When Ho6FeBi2 (P-62m, #189) is calculated with r2SCAN+rVV10, the volume is 27.0 Å³ per atom. In the lab, it shows a volume of 27.00 Å³/atom (diffraction).

We ran r2SCAN on C at an interstitial site (C_i) in thortveitite-type Sc2Ge2O7 and found that its volume that one added C atom takes up is 3.2 Å³ and its change of the cell's net moment with one C atom added is 0.00 μB.

We ran r2SCAN on the (10-10) facet of Sc2InSe (P63/mmc, #194) (remark: on (10−10), N next to Sc, H to In and Sc) and found that its energy of NH3's fragments side by side in r2SCAN is -1.48 eV.

We ran RPBE on the (010) facet of Mo2Ir2PtB5 (Imm2, #44) and found that its adsorption energy of whole N2 in RPBE is -0.66 eV.

When BaDy2NiO5 (Immm, #71) (element: O, face: (0 1 0)) is calculated with r2SCAN+U, the energy of a vacancy of O in a face is 5.41 eV.

When Ruddlesden-Popper Ca3Ti2O7 (gap: HSE06, wavelength: 589, thickness: 500) is calculated with r2SCAN with independent particles and HSE06's gap, at long wavelengths, the long-wave refractive index by independent particles is 2.10 and the long-wave birefringence by independent particles is 0.034. Experimentally, Ca3Ti2O7 (Cmc21) has a refractive index of 2.16 (at 589 nm, least principal value).

We ran r2SCAN on Nb2FeCo3 (P63/mmc, #194) and found that its shear modulus is 73 GPa and its Young's modulus is 193 GPa.

When Ca3Ge4 (P63/m) is calculated with r2SCAN, the density is 4.11 g/cm³, the energy above competing phases is 13 meV/atom and the cohesive energy is 3.77 eV/atom.

We ran r2SCAN+rVV10 on the (2-1-13) surface of Pd4Sb3Te5 (R3) and found that its surface energy is 0.70 J/m².

We ran HSE06 with spin-orbit coupling where it matters, over all directions on Ag2MgSiO4 (I-4) and found that its mean electron effective mass is 0.41 electron masses.

We ran r2SCAN on Ag16Hg8NiSi7O32 (P1, #1) and found that its largest atomic moment is 1.84 μB, its magnetisation is 0.00 T and its lead of parallel spins over the best other order is -2 meV per magnetic atom.

When VMoC (P3m1, #156) is calculated with r2SCAN, the density is 7.53 g/cm³, the energy above competing phases is 69 meV/atom and the states at Fermi level is 0.48 per eV per atom.

We ran HSE06 on Li2Al2SiO6 (C222, #21) and found that its volume is 12.5 Å³ per atom.

We ran r2SCAN on the (11-23) surface of Cr3N2 (R-3c) and found that its surface energy is 1.61 J/m².

We ran r2SCAN+rVV10 on Si3As4 (P-43m, #215) and found that its energy of the cheapest swap of two unlike atoms is 1.46 eV.

When NZP-type RbZr2(AsO4)3 is calculated with r2SCAN, the calculated least direct gap is 5.26 eV.

We ran r2SCAN on a dilute Rh solute in Ti4AlC3 (P63/mmc) and found that its heat of solution of Rh is 0.09 eV, its heat of solution of Rh at saturation is 2.04 eV and its change of volume by one atom of Rh is -3.0 Å³.

When Nd5Ga3 (I4/mcm, #140) is calculated with r2SCAN, the shear modulus is 22 GPa and the Young's modulus is 57 GPa.

When Hf6Fe16Si7 (Cm) (no spin) is calculated with r2SCAN, the formation energy is -0.23 eV per atom.

We ran r2SCAN on the (110) facet of AlTaO4 (C2/m, #12) and found that its surface energy is 1.07 J/m².

When cubic Pb2MgTeO6 is calculated with r2SCAN, the formation energy is -1.61 eV per atom.

We ran r2SCAN on Cs6Ge2O7 (P21/c, #14) and found that its density is 5.00 g/cm³, its energy above competing phases is -20 meV/atom and its cohesive energy is 3.94 eV/atom.

When Zr6N (P-3m1, #164) is calculated with r2SCAN, the volume is 20.4 Å³ per atom.

When orthorhombic LaYO3 (site: Y) is calculated with an estimate of Ce³⁺'s light (r2SCAN+U ΔSCF and a learned potential's force constants), the estimated Stokes shift of Ce³⁺ is 0.33 eV and the estimated width of each of Ce³⁺'s two emission bands at 300 K is 246 meV.

We ran r2SCAN on ScMoN2 (P63/mmc, #194) and found that its formation energy is -1.23 eV per atom.

When SrMg2As2 (P-3m1, #164) is calculated with r2SCAN+rVV10, the net magnetic moment is 0.00 μB per atom.

We ran r2SCAN on Ba2LuO4 (I4/mmm, #139) and found that its volume is 17.5 Å³ per atom.

When YNb3O9 (C2/c, #15) is calculated with r2SCAN, the volume is 20.6 Å³ per atom.

When CaPtO3 (Cmcm) is calculated with HSE06, the formation energy is -1.62 eV per atom.

We ran r2SCAN on Y7TaPd40Sn8 (I4/mmm, #139) and found that its volume is 17.8 Å³ per atom.

When the (10-12) facet of Zr5Sn3O (P63/mcm, #193) is calculated with PBEsol, the work function is 3.94 eV.

We ran HSE06 on YInTe3 (R3m) and found that its calculated band gap is 1.15 eV.